DFT results

According to DFT (LDA), a 2D sheet of WSeTe has a CBM effective mass of 0.37 m₀.
At the PW91 level, LiFe₆Ga₄ (R3̄m) (-4.5% (0001) biaxial strain, out-of-plane dimension fixed) shows a total magnetic moment per atom of 0.98 Bohr magnetons per atom.
According to PET-OMAD-S+D3(BJ) (machine-learned potential), GaAl₂Sb₃ (P3m1) has a cell volume per atom of 28.0 Å3/atom.
According to DFT (PBEsol), ScLuO3 (P3m1) (remark: doubtful) has a hole effective mass (harmonic mean over directions) of 0.772 m₀.
At the PET-OMat-S (machine-learned potential) level, CoFe (R3̄m) shows a cell volume per atom of 11.3 Å3/atom. When CoFe (Pm-3m) is measured, the volume is 11.66 Å³/atom (diffraction).
According to PBE+D3(BJ), ordered W₀.₂₅Mo₀.₇₅SSe (Pm) has a lattice parameter a of 5.558 Å, a unit cell dimension b of 3.213 Å, a lattice parameter c of 12.50 Å, a density of 6.816 g/cm³, a ⟨dNN⟩ of 2.442 Å and a conventional-cell β of 90.89 degrees.
At the DFT (PBE) level, Hf₂Si₃C₅ (R3m) shows a cell volume per atom of 12.7 Å3/atom.
At the EAM (force field) level, W₂PtAl₅ (P4/mmm) shows a bulk modulus K of 123 GPa.